Relaxed structures from a DFT study of Fe on La's site in La2O3 (P-3m1)

They can include metastable forms and reference structures, such as a clean host or a free molecule. Learned potentials proposed many of the starting structures, and made any amorphous part.

A periodic cell (FeLa47O72, charge +1, atomic moments summing to 3.8 μB), relaxed in r2SCAN:
120
Lattice="-11.8058 -6.8161 0 0 -13.6322 0 -7.8705 0 12.2532" pbc="T T T"
O -11.794 -13.779 0.015
O -5.899 -10.23 0.028
O -3.859 -13.542 0.119
O -7.958 -6.74 0.108
O -11.802 -19.772 0.471
La -9.873 -14.927 1.477
La -5.904 -14.753 1.51
La -11.804 -11.391 1.499
La -7.896 -11.396 1.509
La -3.94 -11.321 1.509
La -1.904 -8.118 1.48
La -5.901 -7.955 1.509
La -9.808 -7.918 1.512
La -3.908 -4.578 1.492
La -7.865 -4.506 1.494
La -2.002 -1.091 1.509
Fe -11.8 -18.679 1.994
O -11.789 -16.367 2.011
O -9.86 -12.575 2.135
O -7.897 -9.094 2.149
O -11.81 -9.034 2.063
O -1.948 -5.766 2.124
O -3.91 -2.268 2.134
O -7.844 -15.894 2.208
O -5.91 -12.484 2.181
O -1.777 -12.31 2.197
O -3.943 -9.07 2.212
O -5.886 -5.682 2.157
O -10.018 -5.503 2.194
O -11.797 -18.366 3.847
O -13.682 -14.846 3.906
O -9.897 -14.842 3.903
O -11.815 -11.342 3.918
O -13.789 -7.913 3.892
O -9.83 -7.932 3.895
O -7.866 -4.573 3.939
O -3.905 -4.553 3.924
O -5.897 -14.768 3.956
O -7.907 -11.39 3.956
O -3.922 -11.382 3.967
O -5.914 -7.971 3.955
La -11.784 -16.054 4.54
La -7.864 -15.921 4.617
La -13.769 -12.554 4.564
La -9.874 -12.553 4.574
La -5.91 -12.497 4.611
La -11.814 -9.068 4.588
La -7.878 -9.116 4.608
La -3.92 -9.081 4.617
La -5.879 -5.691 4.592
La -3.938 -2.286 4.604
La -13.803 -19.331 4.714
La -9.781 -5.705 4.701
O -3.882 -6.834 6.03
O -9.895 -3.499 6.046
O -13.639 -17.103 6.061
O -7.908 -13.689 6.147
O -11.775 -13.625 6.137
O -13.805 -10.167 6.108
O -9.871 -10.193 6.101
O -5.912 -10.241 6.105
O -15.734 -6.829 6.13
O -11.802 -6.827 6.083
O -7.885 -6.819 6.105
O -5.91 -3.418 6.102
La -15.743 -18.196 7.64
La -13.698 -14.75 7.622
La -7.874 -11.354 7.641
La -15.745 -11.344 7.617
La -11.813 -11.348 7.612
La -9.849 -7.982 7.644
La -5.89 -7.985 7.612
La -7.849 -4.598 7.636
La -9.818 -14.705 7.686
La -13.816 -7.965 7.662
La -11.781 -4.534 7.664
La -5.949 -1.113 7.685
O -15.679 -15.902 8.213
O -11.724 -15.886 8.341
O -13.798 -12.489 8.255
O -9.839 -12.466 8.318
O -5.909 -12.49 8.304
O -15.825 -9.075 8.335
O -11.842 -9.073 8.28
O -7.863 -9.095 8.277
O -13.748 -5.685 8.271
O -9.83 -5.696 8.288
O -5.877 -5.703 8.261
O -7.892 -2.328 8.325
O -15.708 -18.194 10.022
O -17.701 -14.783 10.025
O -11.846 -11.371 10.028
O -13.672 -14.732 10.075
O -15.751 -11.346 10.077
O -7.865 -11.327 10.082
O -9.82 -7.965 10.053
O -13.879 -7.928 10.102
O -7.852 -4.626 10.09
O -11.787 -4.535 10.101
O -17.815 -7.887 10.24
O -9.745 -14.689 10.253
La -15.689 -15.895 10.706
La -17.665 -12.56 10.739
La -13.783 -12.474 10.724
La -11.845 -9.078 10.732
La -13.758 -5.665 10.739
La -7.881 -2.418 10.739
La -17.691 -19.174 10.818
La -11.756 -15.898 10.768
La -9.862 -12.343 10.818
La -15.805 -9.086 10.767
La -7.86 -9.086 10.763
La -9.858 -5.741 10.754
O -17.356 -16.939 12.107
O -10.162 -10.121 12.109
O -15.715 -13.64 12.21
O -11.828 -6.825 12.2
O -9.815 -3.44 12.241
O -17.72 -10.253 12.251
O -13.768 -3.407 12.251

A periodic cell (FeLa23O36, charge +2, atomic moments summing to 2.8 μB), relaxed in r2SCAN with forces of up to 0.31 eV/Å left:
60
Lattice="7.8705 0 -6.1266 -3.9353 6.8161 -6.1266 3.9353 6.8161 6.1266" pbc="T T T"
O 3.955 9.076 -8.518
O 5.943 5.761 -8.426
O 1.911 5.813 -8.347
La 3.923 4.58 -7.731
La 1.972 8.037 -7.587
La 5.854 7.953 -7.601
O 5.546 3.606 -6.341
O 2.039 3.476 -6.172
O 4.013 6.882 -6.182
O 2.13 10.199 -6.194
O 5.803 10.163 -6.205
O 7.922 6.535 -5.977
O -0.005 6.962 -6.041
O 7.879 0.65 -5.671
La 3.969 2.388 -4.702
O 7.918 3.483 -4.69
La 5.915 5.614 -4.728
La -1.923 5.733 -4.66
La 7.924 9.044 -4.661
La 1.972 5.704 -4.609
La 0.006 9.105 -4.606
La 3.975 9.093 -4.559
La 5.858 12.605 -4.571
Fe 7.889 1.833 -4.245
O 7.843 11.417 -4.166
O 6.129 1.365 -4
O -0.014 4.557 -4.029
O 3.947 4.615 -3.971
O 5.942 7.916 -4.016
O -2.157 8.146 -3.975
O 2.011 7.982 -3.928
O 3.939 11.401 -3.896
O 4.032 2.274 -2.288
O 6.167 5.628 -2.343
O 7.896 9.079 -2.294
O 0.014 2.296 -2.2
O 1.952 5.68 -2.19
O 9.855 5.658 -2.178
O -0.005 9.004 -2.091
O 4.01 9.068 -2.109
O 1.916 12.608 -1.974
La 4.032 4.578 -1.56
La 5.998 7.91 -1.594
La 2.05 1.319 -1.469
La -0.018 4.543 -1.497
La 2.028 7.921 -1.513
La 9.853 8.021 -1.548
La 0.022 11.247 -1.483
La 3.94 11.374 -1.473
La 7.938 4.523 -1.348
O 2.501 3.513 -0.106
O 1.987 10.203 -0.053
O 7.958 6.803 0.009
O 3.982 6.671 0.052
La 2.102 5.604 1.448
La 3.971 9.098 1.477
La 5.91 5.759 1.622
O 2.02 7.907 2.11
O 5.948 8.016 2.155
O 4.041 4.513 2.303

A periodic cell (FeLa47O72, charge +2, atomic moments summing to 2.9 μB), relaxed in r2SCAN:
120
Lattice="-11.8058 -6.8161 0 0 -13.6322 0 -7.8705 0 12.2532" pbc="T T T"
O -5.886 -17.02 0.006
O -7.928 -13.672 0.034
O -9.842 -10.235 0.007
O -5.913 -10.216 0.025
O -3.883 -6.866 0.021
O -11.795 -13.916 0.139
O -3.85 -13.518 0.11
O -7.955 -6.727 0.12
O -11.799 -19.802 0.512
La -9.77 -14.85 1.426
La -2.015 -8.043 1.428
O -11.795 -16.963 1.548
La -5.883 -14.731 1.528
La -11.797 -11.377 1.521
La -7.89 -11.361 1.524
La -3.936 -11.292 1.519
La -9.81 -7.898 1.529
La -5.92 -7.933 1.532
La -7.864 -4.481 1.506
La -3.912 -4.541 1.505
La -1.979 -1.069 1.52
Fe -11.797 -18.631 1.964
O -9.844 -12.549 2.147
O -11.803 -9.039 2.088
O -1.959 -5.737 2.125
O -3.894 -2.24 2.148
O -7.81 -15.87 2.229
O -5.909 -12.464 2.183
O -1.759 -12.288 2.197
O -7.902 -9.073 2.176
O -3.977 -9.047 2.242
O -5.881 -5.662 2.165
O -10.029 -5.483 2.195
O -11.793 -18.232 3.803
O -13.618 -14.883 3.819
O -9.951 -14.873 3.823
O -11.81 -11.343 3.937
O -13.769 -7.879 3.902
O -9.837 -7.895 3.912
O -3.899 -4.536 3.939
O -5.883 -14.746 3.976
O -7.904 -11.379 3.975
O -3.907 -11.363 3.983
O -5.92 -7.946 3.988
O -7.873 -4.556 3.956
La -7.867 -15.9 4.621
La -13.769 -12.57 4.554
La -9.864 -12.564 4.572
La -5.894 -12.473 4.616
La -11.807 -9.06 4.601
La -7.888 -9.098 4.625
La -3.909 -9.06 4.625
La -5.882 -5.666 4.598
La -3.919 -2.261 4.613
La -13.771 -19.291 4.706
La -9.808 -5.666 4.701
La -11.776 -15.958 4.768
O -15.626 -13.657 6.014
O -13.626 -17.062 6.092
O -9.896 -17.079 6.083
O -11.774 -13.723 6.093
O -7.951 -13.709 6.141
O -13.798 -10.154 6.112
O -9.876 -10.185 6.105
O -5.907 -10.228 6.118
O -15.712 -6.804 6.15
O -7.905 -6.789 6.141
O -11.798 -6.731 6.077
O -5.912 -3.399 6.111
La -15.753 -18.189 7.639
La -15.727 -11.323 7.613
La -11.808 -11.314 7.604
La -7.884 -11.348 7.647
La -5.896 -7.982 7.62
La -7.837 -4.592 7.645
La -13.718 -14.733 7.672
La -9.789 -14.707 7.746
La -9.83 -7.957 7.652
La -13.829 -7.931 7.665
La -11.784 -4.53 7.71
La -5.944 -1.116 7.694
O -15.687 -15.892 8.228
O -13.78 -12.469 8.262
O -9.853 -12.454 8.327
O -5.921 -12.487 8.305
O -15.816 -9.065 8.342
O -7.86 -9.095 8.279
O -11.841 -9.044 8.257
O -13.752 -5.659 8.3
O -9.827 -5.672 8.319
O -5.854 -5.694 8.259
O -11.729 -15.874 8.37
O -7.873 -2.334 8.364
O -15.72 -18.194 10.025
O -17.713 -14.77 10.036
O -11.844 -11.351 10.013
O -13.677 -14.701 10.113
O -15.737 -11.346 10.088
O -7.868 -11.33 10.105
O -13.878 -7.897 10.115
O -9.807 -7.949 10.066
O -7.839 -4.647 10.131
O -11.792 -4.534 10.145
O -9.73 -14.671 10.272
O -17.806 -7.877 10.252
La -15.685 -15.894 10.705
La -17.636 -12.54 10.726
La -13.757 -12.441 10.734
La -11.854 -9.06 10.716
La -17.69 -19.181 10.824
La -11.748 -15.876 10.796
La -9.872 -12.332 10.831
La -15.797 -9.073 10.779
La -7.858 -9.09 10.778
La -9.865 -5.719 10.756
La -13.785 -5.644 10.756
La -7.866 -2.418 10.765
O -17.286 -16.91 12.129
O -10.252 -10.096 12.135
O -9.803 -3.418 12.25

A periodic cell (FeLa23O36, charge +3, atomic moments summing to 3.7 μB), relaxed in r2SCAN with forces of up to 0.25 eV/Å left:
60
Lattice="7.8705 0 -6.1266 -3.9353 6.8161 -6.1266 3.9353 6.8161 6.1266" pbc="T T T"
O 3.931 9.16 -8.642
O 5.93 5.759 -8.386
O 1.981 5.778 -8.297
La 3.906 4.6 -7.714
La 5.824 7.983 -7.662
La 1.981 8.047 -7.588
O 5.722 3.553 -6.329
O 2.083 3.444 -6.165
O 4.034 6.935 -6.178
O 2.119 10.195 -6.192
O 5.807 10.199 -6.176
O 0.036 6.953 -6.065
O 7.93 6.561 -5.963
O 7.804 0.513 -5.728
O 7.745 3.333 -5.021
La 5.922 5.74 -4.694
La 3.933 2.355 -4.646
La -1.932 5.683 -4.65
La 1.983 5.726 -4.618
La 0.018 9.117 -4.635
La 7.94 9.058 -4.624
La 5.871 12.546 -4.567
La 3.971 9.12 -4.53
Fe 7.815 1.745 -4.317
O -2.221 8.136 -4.086
O 6.087 1.295 -4.011
O 0.009 4.57 -4.026
O 3.987 4.618 -4.017
O 5.945 7.966 -3.962
O 7.851 11.398 -4.048
O 2.007 8.005 -3.929
O 3.937 11.414 -3.851
O 6.181 5.649 -2.351
O 4.03 2.277 -2.263
O 0.014 2.301 -2.186
O 9.823 5.616 -2.223
O 1.997 5.696 -2.205
O 7.946 9.111 -2.209
O -0.036 8.993 -2.13
O 3.994 9.088 -2.07
O 1.907 12.601 -1.947
La 4.055 4.591 -1.575
La 9.884 7.951 -1.557
La 0.048 4.555 -1.505
La 2.015 7.935 -1.521
La 5.997 7.943 -1.54
La 0.01 11.239 -1.508
La 2.027 1.312 -1.425
La 3.938 11.389 -1.443
La 7.921 4.555 -1.304
O 2.478 3.582 -0.114
O 7.941 6.781 0.035
O 1.945 10.224 -0.004
O 4.008 6.686 0.056
La 2.127 5.626 1.427
La 3.971 9.1 1.501
La 5.917 5.769 1.643
O 2.032 7.908 2.125
O 5.95 8.021 2.188
O 4.052 4.508 2.281

A periodic cell (FeLa23O36, charge +3, net moment 2 μB), relaxed in HSE06 with forces of up to 0.10 eV/Å left:
60
Lattice="7.8705 0 -6.1266 -3.9353 6.8161 -6.1266 3.9353 6.8161 6.1266" pbc="T T T"
O 3.926 9.154 -8.674
O 5.938 5.76 -8.37
O 1.972 5.777 -8.292
La 3.911 4.596 -7.708
La 5.787 8 -7.681
La 1.98 8.057 -7.591
O 5.74 3.55 -6.293
O 2.094 3.442 -6.159
O 4.053 6.963 -6.169
O 2.161 10.186 -6.221
O 5.782 10.216 -6.199
O 0.028 6.975 -6.067
O 7.954 6.475 -5.897
O 7.788 0.466 -5.69
O 7.584 3.206 -5.102
La 5.9 5.776 -4.694
La 3.941 2.376 -4.644
La -1.944 5.673 -4.629
La 1.972 5.742 -4.6
La -0.015 9.107 -4.626
La 7.963 9.068 -4.604
La 5.865 12.527 -4.552
La 3.968 9.126 -4.537
Fe 7.808 1.706 -4.33
O -2.237 8.097 -4.075
O 6.098 1.267 -4.004
O 0.011 4.579 -4.025
O 3.966 4.626 -4.021
O 5.955 8 -3.96
O 7.848 11.385 -4.027
O 1.998 8.016 -3.931
O 3.934 11.406 -3.846
O 4.033 2.293 -2.271
O 6.147 5.675 -2.344
O 0.043 2.308 -2.183
O 9.851 5.638 -2.234
O 1.994 5.721 -2.202
O 7.964 9.104 -2.195
O -0.05 8.978 -2.13
O 3.995 9.084 -2.07
O 1.917 12.607 -1.966
La 4.041 4.594 -1.579
La 6.009 7.959 -1.551
La 9.905 7.964 -1.565
La 2.055 1.303 -1.46
La 0.046 4.568 -1.506
La 2.018 7.96 -1.542
La 0.013 11.231 -1.528
La 3.937 11.393 -1.459
La 7.923 4.574 -1.326
O 2.473 3.584 -0.094
O 7.955 6.737 0.028
O 1.925 10.242 -0.007
O 4.007 6.686 0.084
La 2.175 5.672 1.42
La 3.999 9.117 1.515
La 5.926 5.764 1.644
O 2.056 7.943 2.13
O 5.971 8.017 2.186
O 4.071 4.495 2.28

A periodic cell (FeLa23O36, charge +2, net moment 3 μB), relaxed in HSE06:
60
Lattice="7.8705 0 -6.1266 -3.9353 6.8161 -6.1266 3.9353 6.8161 6.1266" pbc="T T T"
O 5.913 5.807 -8.46
O 1.908 5.804 -8.308
O 3.938 9.137 -8.236
La 3.94 4.567 -7.644
La 5.931 7.867 -7.452
La 1.894 7.952 -7.451
O 7.698 13.227 -6.266
O 5.678 3.736 -6.245
O 2.071 3.433 -6.112
O 7.746 6.686 -6.091
O 3.99 6.871 -6.145
O -0.07 6.999 -6.093
O 1.953 10.139 -6.117
O 5.843 10.244 -6.13
La 3.955 2.372 -4.715
La -2.074 5.635 -4.709
La 5.901 5.624 -4.595
La -0.042 9.127 -4.624
La 5.973 12.503 -4.608
La 1.931 5.662 -4.549
La 3.934 9.091 -4.548
La 7.904 9.054 -4.548
O 6.493 1.388 -4.09
O -2.585 8.163 -4.103
O 7.893 4.047 -4.028
O -0.066 4.543 -4.035
O 1.961 7.953 -3.958
O 3.943 11.364 -3.961
O 3.915 4.583 -3.929
O 5.897 7.939 -3.948
O 7.858 11.307 -3.921
Fe 7.873 2.334 -3.817
O 4.073 2.19 -2.354
O 9.731 5.632 -2.327
O 0.011 2.274 -2.18
O 1.899 5.679 -2.164
O 6.039 5.676 -2.166
O -0.106 8.95 -2.218
O 7.905 9.027 -2.158
O 2.007 12.547 -2.174
O 3.93 9.092 -2.111
La 1.945 7.935 -1.554
La 3.922 11.383 -1.552
La 2.027 1.223 -1.549
La -0.102 4.537 -1.546
La 3.959 4.526 -1.52
La 9.908 7.87 -1.531
La 5.923 7.961 -1.541
La -0.023 11.332 -1.529
La 7.932 4.647 -1.321
O 2.374 3.423 -0.136
O 3.915 6.729 0.012
O 1.879 10.264 -0.005
O 8.082 6.808 0.052
La 2.043 5.631 1.428
La 3.936 9.085 1.489
La 5.904 5.72 1.572
O 2.005 7.897 2.11
O 5.941 8.01 2.099
O 3.973 4.547 2.187

A periodic cell (FeLa23O36, charge +1, net moment 4 μB), relaxed in HSE06 with forces of up to 0.17 eV/Å left:
60
Lattice="7.8705 0 -6.1266 -3.9353 6.8161 -6.1266 3.9353 6.8161 6.1266" pbc="T T T"
O 5.913 5.792 -8.415
O 1.911 5.769 -8.281
O 3.861 9.132 -8.157
La 3.94 4.549 -7.646
La 1.888 7.948 -7.477
La 5.881 7.914 -7.533
O 7.741 13.263 -6.272
O 5.684 3.674 -6.248
O 2.051 3.411 -6.122
O 7.786 6.655 -6.067
O 3.996 6.826 -6.13
O -0.097 6.972 -6.096
O 5.866 10.248 -6.144
La 3.967 2.327 -4.682
La -2.06 5.728 -4.666
La 5.913 5.621 -4.623
La 1.947 5.666 -4.566
La -0.104 9.125 -4.611
La 3.925 9.09 -4.577
La 7.899 9.062 -4.573
La 5.971 12.518 -4.596
O -2.421 8.185 -4.072
O 6.362 1.297 -3.995
O 7.998 4.05 -4.016
O -0.054 4.558 -4.025
O 5.894 7.943 -3.972
O 1.946 7.964 -3.985
O 3.951 11.36 -3.968
O 3.929 4.564 -3.942
O 7.868 11.324 -3.93
Fe 7.807 2.304 -3.844
O 4.036 2.2 -2.313
O 9.751 5.652 -2.29
O 0.007 2.283 -2.181
O 1.92 5.694 -2.189
O 6.056 5.676 -2.207
O -0.089 8.964 -2.189
O 7.896 9.033 -2.179
O 3.931 9.085 -2.15
O 2.002 12.538 -2.182
La 1.95 7.944 -1.559
La 5.918 7.953 -1.555
La 2.002 1.209 -1.53
La -0.063 4.544 -1.534
La 3.972 4.536 -1.527
La 9.898 7.893 -1.521
La -0.009 11.341 -1.518
La 3.91 11.371 -1.542
La 7.929 4.612 -1.362
O 2.354 3.48 -0.172
O 5.859 3.389 0.009
O 3.954 6.742 -0.018
O 1.903 10.247 -0.043
O 8.057 6.826 0.06
La 2.021 5.626 1.451
La 3.941 9.096 1.487
La 5.902 5.702 1.558
O 2.004 7.916 2.108
O 5.928 7.997 2.119
O 3.961 4.55 2.202

A periodic cell (FeLa23O36, net moment 5 μB), relaxed in HSE06:
60
Lattice="7.8705 0 -6.1266 -3.9353 6.8161 -6.1266 3.9353 6.8161 6.1266" pbc="T T T"
O 5.931 5.762 -8.381
O 1.906 5.772 -8.309
O 3.936 9.088 -8.064
La 3.938 4.554 -7.636
La 5.917 7.905 -7.543
La 1.919 7.966 -7.543
O 5.666 3.611 -6.279
O 3.966 6.748 -6.114
O 7.825 6.66 -6.081
O -0.111 6.934 -6.082
O 5.95 10.281 -6.116
La 4.014 2.289 -4.638
La 5.922 5.589 -4.61
La -2.022 5.739 -4.639
La 1.962 5.665 -4.591
La -0.085 9.118 -4.611
La 3.937 9.087 -4.618
La 7.888 9.089 -4.59
La 5.974 12.558 -4.611
O 6.226 1.335 -3.984
O 7.884 4.165 -3.984
O -0.038 4.547 -4.003
O 5.898 7.932 -4.005
O 1.957 7.966 -4.006
O -2.299 8.131 -3.985
O 3.957 11.364 -4.008
Fe 7.872 2.271 -3.866
O 3.925 4.537 -3.933
O 7.883 11.354 -3.933
O 3.992 2.207 -2.255
O 9.756 5.662 -2.253
O 0.001 2.271 -2.178
O 1.929 5.699 -2.206
O 6.016 5.689 -2.18
O -0.046 8.987 -2.183
O 7.875 9.045 -2.205
O 3.936 9.089 -2.208
O 2.005 12.519 -2.207
La 1.977 7.943 -1.556
La 5.907 7.964 -1.556
La 3.925 11.358 -1.556
La 1.974 1.171 -1.518
La -0.034 4.53 -1.518
La 3.945 4.537 -1.51
La 9.868 7.929 -1.518
La -0.007 11.354 -1.51
La 7.908 4.579 -1.416
O 2.265 3.511 -0.152
O -0.053 13.321 -0.152
O 3.951 6.802 -0.051
O 1.95 10.218 -0.053
O 5.909 10.243 -0.052
O 5.828 3.415 0.011
O 8.031 6.855 0.045
La 1.944 5.602 1.489
La 5.895 5.693 1.536
La 3.937 9.088 1.492
O 1.986 7.915 2.123
O 5.927 7.984 2.123
O 3.936 4.557 2.194

A periodic cell (FeLa23O36, charge -1, net moment 4 μB), relaxed in HSE06:
60
Lattice="7.8705 0 -6.1266 -3.9353 6.8161 -6.1266 3.9353 6.8161 6.1266" pbc="T T T"
O 5.949 5.751 -8.356
O 1.912 5.736 -8.33
La 3.944 4.534 -7.63
La 1.933 7.947 -7.601
La 5.925 7.923 -7.599
O 3.936 9.089 -7.344
O 5.669 3.55 -6.275
O 7.844 6.657 -6.088
O -0.125 6.924 -6.088
O 6.161 10.396 -6.052
O 3.96 6.507 -6.05
La 3.938 9.087 -4.728
La 4.026 2.247 -4.616
La 5.887 5.581 -4.631
La 1.986 5.655 -4.623
La -1.99 5.77 -4.616
La 7.886 9.115 -4.622
La -0.076 9.152 -4.632
La 5.998 12.532 -4.633
Fe 7.87 2.272 -4.221
O 5.881 7.944 -4.067
O 1.975 7.976 -4.069
O 3.955 11.343 -4.068
O -0.03 4.542 -4.002
O 6.199 1.306 -3.921
O 7.873 4.202 -3.92
O 3.918 4.483 -3.912
O -2.264 8.121 -3.92
O 7.932 11.376 -3.913
O 3.976 2.198 -2.228
O 0.001 2.272 -2.183
O 1.927 5.721 -2.232
O 5.982 5.699 -2.201
O 9.756 5.682 -2.228
O -0.02 9.01 -2.204
O 7.859 9.032 -2.231
O 3.937 9.089 -2.234
O 2.024 12.511 -2.231
La 1.989 7.958 -1.586
La 5.89 7.966 -1.586
La 3.931 11.34 -1.585
La 1.962 1.149 -1.522
La -0.007 4.531 -1.522
La 3.923 4.544 -1.503
La 7.887 4.578 -1.473
La 9.854 7.95 -1.52
La 0.006 11.369 -1.503
O 2.21 3.538 -0.149
O 3.954 6.831 -0.075
O 1.974 10.2 -0.078
O 5.884 10.229 -0.076
O -0.002 13.356 -0.15
O 8.024 6.87 0.038
O 5.624 3.543 0.075
La 1.902 5.614 1.513
La 5.873 5.678 1.504
La 3.937 9.088 1.486
O 1.988 7.925 2.126
O 5.917 7.98 2.126
O 3.894 4.59 2.214

A periodic cell (FeLa23O36, charge -2, net moment 3 μB), relaxed in HSE06 with forces of up to 0.12 eV/Å left:
60
Lattice="7.8705 0 -6.1266 -3.9353 6.8161 -6.1266 3.9353 6.8161 6.1266" pbc="T T T"
O 1.912 5.603 -8.3
O 5.9 5.764 -8.32
La 1.836 7.848 -7.655
La 5.905 8.006 -7.687
La 3.934 4.509 -7.627
O 3.823 9.018 -7.369
O 5.643 3.521 -6.303
O -0.063 6.758 -6.111
O 6.129 10.235 -6.115
O 3.892 6.465 -5.989
La 3.916 9.029 -4.756
La 1.939 5.627 -4.617
La 5.804 5.573 -4.635
La -2 5.705 -4.606
La 7.851 9.063 -4.623
La -0.002 9.182 -4.629
La 5.948 12.498 -4.604
La 3.919 2.205 -4.548
Fe 8.681 2.759 -4.264
O 1.96 7.94 -4.06
O 3.951 11.29 -4.071
O 7.82 4.396 -3.986
O 5.854 7.897 -4.043
O -2.109 8.023 -4.037
O 5.747 1.036 -3.851
O 3.875 4.449 -3.874
O -0.067 4.513 -3.92
O 7.905 11.34 -3.928
O 5.89 5.644 -2.2
O 1.902 5.688 -2.198
O 9.731 5.716 -2.163
O 0.024 9.029 -2.236
O 3.915 9.037 -2.239
O 7.804 9.018 -2.205
O 2.015 12.465 -2.198
O 3.849 2.222 -2.084
O -0.034 2.271 -2.103
La 1.965 7.93 -1.554
La 5.865 7.914 -1.561
La 3.905 11.274 -1.558
La -0.048 4.536 -1.458
La 3.87 4.523 -1.472
La 7.844 4.524 -1.54
La -0.046 11.361 -1.51
La 1.872 1.076 -1.441
La 9.807 7.977 -1.446
O -0.006 13.334 -0.163
O 2.055 3.557 -0.012
O 0.019 6.796 0.017
O 3.889 6.833 -0.029
O 7.816 6.828 -0.001
O 1.989 10.155 -0.031
O 5.785 10.169 0.003
O 5.615 3.574 0.116
La 1.948 5.689 1.55
La 5.899 5.666 1.513
La 3.91 9.084 1.541
O 3.913 4.626 2.223
O 5.849 7.944 2.221
O 1.965 7.959 2.218

A periodic cell (FeLa23O36, charge -3, net moment 2 μB), relaxed in HSE06 with forces of up to 0.11 eV/Å left:
60
Lattice="7.8705 0 -6.1266 -3.9353 6.8161 -6.1266 3.9353 6.8161 6.1266" pbc="T T T"
O 1.961 5.594 -8.36
O 6.018 5.798 -8.38
La 1.944 7.863 -7.767
La 5.827 8.044 -7.766
La 4.019 4.567 -7.695
O 3.818 9.129 -7.187
O 5.694 3.557 -6.332
O 0.086 6.693 -6.216
O 3.968 6.469 -6.07
O 6.199 10.271 -6.089
La 3.995 9.079 -4.762
La 5.88 5.576 -4.68
La 1.981 5.676 -4.685
La 7.898 9.046 -4.658
La 0.057 9.258 -4.655
La 3.896 2.256 -4.593
La -1.956 5.709 -4.643
La 6.039 12.511 -4.63
O -1.944 8.036 -4.321
Fe 8.634 2.597 -4.139
O 5.904 7.916 -4.079
O 2.009 8.003 -4.118
O 3.988 11.346 -4.101
O 5.675 1.041 -3.956
O -0.008 4.514 -3.971
O 7.993 11.302 -3.976
O 7.811 4.249 -3.889
O 3.911 4.489 -3.929
O 5.934 5.697 -2.272
O 1.938 5.762 -2.284
O 3.951 9.077 -2.263
O 0.042 9.008 -2.238
O 7.866 9.048 -2.243
O 2.034 12.498 -2.172
O 3.901 2.249 -2.091
O 0.011 2.277 -2.103
O 9.727 5.729 -2.135
La 5.912 7.947 -1.581
La 2.017 7.967 -1.598
La 3.956 11.327 -1.573
La 0.036 4.565 -1.495
La 3.908 4.585 -1.518
La 7.825 4.591 -1.464
La 9.845 7.998 -1.457
La -0.042 11.358 -1.511
La 1.938 1.11 -1.424
O -0.008 13.35 -0.176
O 2.126 3.711 -0.119
O 3.974 6.901 -0.076
O 7.747 6.873 -0.074
O 2.02 10.129 -0.049
O 5.836 10.173 -0.024
O 5.605 3.749 0.093
O 0.093 6.631 0.109
La 5.916 5.714 1.522
La 3.932 9.081 1.511
La 1.902 5.624 1.575
O 2.014 7.936 2.209
O 5.872 7.983 2.249
O 3.934 4.667 2.25

A periodic cell (FeLa23O36, charge +3, net moment 4 μB), relaxed in HSE06 with forces of up to 0.15 eV/Å left:
60
Lattice="7.8705 0 -6.1266 -3.9353 6.8161 -6.1266 3.9353 6.8161 6.1266" pbc="T T T"
O 3.935 9.122 -8.62
O 5.93 5.744 -8.377
O 1.96 5.776 -8.293
La 3.883 4.61 -7.722
La 5.814 7.983 -7.667
La 1.98 8.053 -7.587
O 5.721 3.517 -6.345
O 2.084 3.442 -6.168
O 4.053 6.936 -6.18
O 2.15 10.187 -6.22
O 5.793 10.207 -6.203
O 0.022 6.966 -6.06
O 7.936 6.5 -5.935
O 7.789 0.536 -5.687
O 7.67 3.318 -4.915
La 5.916 5.764 -4.68
La 3.937 2.356 -4.634
La -1.94 5.687 -4.633
La 1.983 5.728 -4.607
La -0.005 9.103 -4.628
La 7.96 9.076 -4.614
La 5.857 12.555 -4.553
La 3.971 9.124 -4.538
Fe 7.811 1.74 -4.293
O -2.23 8.12 -4.062
O 6.089 1.281 -3.977
O 0.008 4.578 -4.022
O 3.985 4.612 -4.031
O 5.961 7.987 -3.967
O 7.843 11.401 -4.042
O 2.009 8.004 -3.94
O 3.929 11.408 -3.856
O 4.027 2.284 -2.272
O 6.16 5.676 -2.339
O 0.034 2.304 -2.189
O 9.84 5.626 -2.236
O 1.993 5.707 -2.21
O 7.961 9.114 -2.205
O -0.032 8.986 -2.133
O 3.992 9.089 -2.081
O 1.908 12.604 -1.967
La 4.048 4.588 -1.58
La 9.895 7.946 -1.581
La 6.002 7.958 -1.553
La 2.049 1.305 -1.457
La 0.05 4.567 -1.521
La 2.023 7.947 -1.548
La 0.008 11.228 -1.531
La 3.925 11.392 -1.461
La 7.924 4.557 -1.329
O 2.5 3.574 -0.112
O 7.961 6.764 0.026
O 1.933 10.236 -0.006
O 4 6.677 0.072
La 2.153 5.64 1.415
La 3.983 9.113 1.508
La 5.92 5.765 1.635
O 2.045 7.925 2.121
O 5.958 8.019 2.18
O 4.062 4.498 2.273
